Calculated properties

Calculations on CoKAs$_{3}$O$_{9}$ (Cc, No. 9) with r2SCAN meta-GGA yield a net moment of 0.21 μB per atom.
With GGA-PBEsol, we obtain for HgSnPb$_{2}$Te$_{4}$ (P4/mmm, No. 123) ((110)-plane biaxial strain: +3%) a volume of 32.9 Å³ per atom.
With GGA-PBE, we obtain for GaSb (remark: without LO-TO splitting) a top optical phonon of 210 cm⁻¹. Experiment gives it a highest zone-centre phonon of 225.6 cm⁻¹ (zinc blende, Raman scattering).
Calculations on Na2SrSnS4 (I-42m) with GGA-PBEsol yield an energy of formation of -1.16 eV per atom.
Calculations on AlGaO$_{3}$ (Pmn2$_{1}$, No. 31) ((001)-plane biaxial strain: +0.5%) with MACE-MPA-0 (machine-learned potential) yield a volume of 15.0 Å³ per atom.
With GGA-PBEsol, we obtain for θ-CuGa$_{2}$ (fixed Al$_{2}$Cu cell) a mean distance to the nearest neighbour of 2.491 Å and a mean distance from the Ga site to its 4 nearest neighbours of 2.491 Å.
Calculations on Ni$_{2}$PdPtSi$_{4}$ (Pm, No. 6) with WC yield a density of states within about 0.2 eV of the Fermi level of 0.317 states/eV per atom.
Calculations on Ga$_{2}$In$_{3}$ScP$_{6}$ (Cm, No. 8) with PET-OMAD-S+D3(BJ) (machine-learned potential) yield a bulk modulus of 72 GPa.
Calculations on V$_{2}$TiTaO$_{8}$ (Cm, No. 8) ((001)-plane biaxial strain: -3%) with GGA-PBEsol yield a largest spin moment on one atom of 1.047 μB and a mean in-plane stress, positive in tension of -11.57 GPa.
With Tersoff (force field), we obtain for SiGe (P$\bar{6}$m2, No. 187) (under uniaxial strain of +2% in the [11$\bar{2}$0] direction) a lowest optical phonon at the zone centre (negative if imaginary) of 122.8 cm⁻¹.
Calculations on NiCdSeTe (Cm, No. 8) with r2SCAN meta-GGA yield a volume of 25.7 Å³ per atom.
Calculations on Te (Pmma, No. 51) with GGA-PBE (remark: doubtful: it relaxed to a cell whose proportions differ from the given one's by over 8%) yield a volume of 33.2 Å³ per atom. Experiment gives Te (P3121) a volume of 33.99 Å³/atom (diffraction).
With GW (G₀W₀@PBE), we obtain for ZrHfO$_{4}$ (P$\bar{4}$m2, No. 115) ((100)-plane biaxial strain: +3%, cell clamped out of plane) a calculated band gap of 5.78 eV.
Calculations on SnO$_{2}$ (P6$_{2}$22, No. 180) with SevenNet-0 (machine-learned potential) yield a volume of 23.4 Å³ per atom. Experimentally, SnO2 (P42/mnm) has a volume of 11.92 Å³/atom (diffraction).
With GGA-PBEsol, we obtain for ZnCd$_{3}$S$_{3}$Se (R3m, No. 160) an elastic Debye temperature of 231.4 K.
Calculations on Al5P2As2Sb (Imm2) with GGA-PBEsol (remark: without LO-TO splitting) yield a top optical phonon of 424 cm⁻¹.
With PBE+U, we obtain for Rh$_{2}$IrGdGe$_{2}$ (Imma, No. 74) a net moment of 1.18 μB per atom.
Calculations on RuCa$_{2}$O$_{4}$ (Cmce, No. 64) (under uniaxial strain of +1.5% in the [010] direction) with SevenNet-0 (machine-learned potential) yield an energy relative to the unstrained cell of 0.660 meV/atom and a uniaxial stress, positive in tension of 1.095 GPa.
With GGA-PBEsol, we obtain for Nb6WC2As5 (P3m1) a density of states within about 0.4 eV of the Fermi level of 0.387 states/eV per atom.
Calculations on TiO2 (P21/c) (on the lattice of HfO2) with HSE06 hybrid DFT (remark: doubtful: a control may not isolate what it is meant to, or may not be quite as described) yield a calculated smallest direct gap of 4.258 eV. As measured, unstrained TiO2 (anatase, I41/amd) has a smallest direct gap of 3.5 eV.
Calculations on In$_{2}$Pt (I4/mcm, No. 140) (fixed PtTl$_{2}$ cell) with r2SCAN meta-GGA yield a shear modulus (Hill average) of 21.71 GPa, a Young's modulus (Hill average) of 57.50 GPa, an elastic constant C11 of 91.87 GPa, an elastic constant C12 of 34.28 GPa, an elastic constant C13 of 25.40 GPa and an elastic constant C33 of 143.8 GPa.
With GGA-PBEsol, we obtain for MoWSeTe$_{2}$S (P3m1, No. 156) ((0001)-plane biaxial strain: +1%) a hole mass (harmonic mean over directions) of 0.880 m_e.
With GGA-PBE, we obtain for Pt3Cu (Pmmm) (at 7.5 GPa) (remark: without LO-TO splitting) a top optical phonon of 208 cm⁻¹.
Calculations on V$_{2}$AgLiF$_{8}$ (Cmcm, No. 63) with PBE+U yield a lattice constant a of 10.28 Å, a lattice constant b of 8.082 Å and a lattice constant c of 6.611 Å.